Simulation summary

| Compound | Symmetry | Case | Functional | Remark | Result | experiment |
|---|---|---|---|---|---|---|
| LiRb2AsF6 | Fm-3m, #225 | - | PBEsol | doubtful | electron effective mass m* 1.43 m0 | - |
| Sn2In3Co4Sb | P3m1, #156 | - | PET-OMat-S (machine-learned potential) | - | lowest optical-branch frequency at the BZ center (negative for an imaginary mode) 65.87 1/cm | - |
| Zn2Au3Cu3Ba8 | Fmm2, #42 | ordered Fmm2 structure with 100% unlike-atom pairs | HSE06 | doubtful: it includes the strain energy of another functional's geometry | ΔEf -0.31 eV per atom | - |
| Ni2Co | C2/m, #12 | - | PBEsol | - | shortest center-to-vertex distance in the Ni coordination polyhedron 2.426 Å; distance from nickel to the furthest atom in its first coordination sphere 2.476 Å | - |
| Na3AuTe2 | I4132 | - | PBEsol | - | volume per atom 29.9 Å^3/atom | - |
| Ga2Cr2Y | I4/mmm, #139 | - | MACE-MPA-0 (machine-learned potential) | - | ΔEf -0.09 eV per atom | - |
| C14H8Hg2I4S6 | P-1 | +1.5% biaxial strain in the (001) plane | TASK | - | computed energy gap 2.35 eV | - |
| Cd2GeSiN4 | I-42m, #121 | with the lattice vectors of Zn2GeSiN4 | r²SCAN | doubtful | harmonic mean of the directional hole effective masses 0.540 m0 | - |
| NiRhAl2 | Imm2 | - | LDA | - | volume per atom 12.7 Å^3/atom | - |
| NbCsCl3 | P63/mmc, #194 | with the lattice vectors of CsVCl3 | PBEsol | doubtful: a missing or small moment may come from starting with too little spin, or none | near-Fermi-level density of states (DOS, window half-width ≈ 0.2 eV) 0.796 states/eV per atom | - |
| AlCuNiMo | P4mm, #99 | (100) plane strained biaxially by +2%, remaining dimensions unchanged | r²SCAN | - | near-Fermi-level density of states (DOS, window half-width ≈ 0.2 eV) 0.509 states/eV per atom; Fermi velocity averaged over the Fermi surface 4.748 10⁵ m/s | - |
| K2SiAs2 | Ibam, #72 | - | PET-MAD-S 1.6 (machine-learned potential) | - | volume per atom 29.7 Å^3/atom | - |
| LaTaN2O | Fmmm | -0.75% biaxial strain in the (001) plane | HSE06 | - | volume per atom 12.9 Å^3/atom | - |
| LuVNO | P4/mmm | +4.5% biaxial strain in the (001) plane | r²SCAN | - | computed energy gap 0.99 eV | - |
| RbCN | Pmmn, #59 | - | HSE06 | - | computed smallest direct gap 7.145 eV; harmonic mean of the directional hole effective masses 3.555 m0; GH 4.54 GPa; VRH-averaged elastic modulus E 12.28 GPa; νH 0.352; isotropic aggregate VP 2.944 km/s | - |
| Sn6Ni3CoY | Cm, #8 | biaxially strained by -2% in the (001) plane | TM | - | near-Fermi-level density of states (DOS, window half-width ≈ 0.4 eV) 0.552 states/eV per atom | - |
| Co3Fe3Mn | Fmm2, #42 | under uniaxial strain of +2.4% in the [010] direction, other dimensions fixed | HSE06 | - | near-Fermi-level density of states (DOS, window half-width ≈ 0.2 eV) 0.308 states/eV per atom; spin polarization near the Fermi level -23.49 %; maximum local spin moment 3.821 Bohr magnetons | - |
| PdCu4 | P42/m | - | r²SCAN | - | near-Fermi-level density of states (DOS, window half-width ≈ 0.4 eV) 0.302 states/eV per atom | - |
| VTa2TiS8 | P2/m, #10 | with the lattice vectors of HfTa2VS8 | vdW-DF2 | - | near-Fermi-level density of states (DOS, window half-width ≈ 0.4 eV) 0.553 states/eV per atom; spin polarization near the Fermi level 27.10 %; maximum local spin moment 1.475 Bohr magnetons | - |
| MoSr3O6 | P21/c, #14 | - | PBEsol | - | volume per atom 14.5 Å^3/atom | - |
| Cr5Ta4Ti | P4/mmm, #123 | - | PET-OMat-S (machine-learned potential) | - | lowest optical-branch frequency at the BZ center (negative for an imaginary mode) 40.52 1/cm | - |
| VInCaF6 | P312, #149 | uniaxially strained by -1% along [0001] | HSE06 | - | a 5.762 Å; cell length c 5.731 Å; mass density 3.223 g/cm³; mean nearest-neighbor separation 2.084 Å; shortest center-to-vertex distance in the V coordination polyhedron 1.953 Å; distance from vanadium to the furthest atom in its first coordination sphere 1.953 Å | - |
| α-Zn2V2O7 | C2/c | - | HSE06 | doubtful | electron effective mass m* 2.60 m0 | - |
| Cu3VO4 | P-3m1 | - | HSE06+D3(BJ) | - | computed smallest direct gap 2.245 eV | Cu3VO4 (I-42m): optical gap 1.17 eV (roughly, at an unstated temperature, by diffuse reflectance, on a powder) |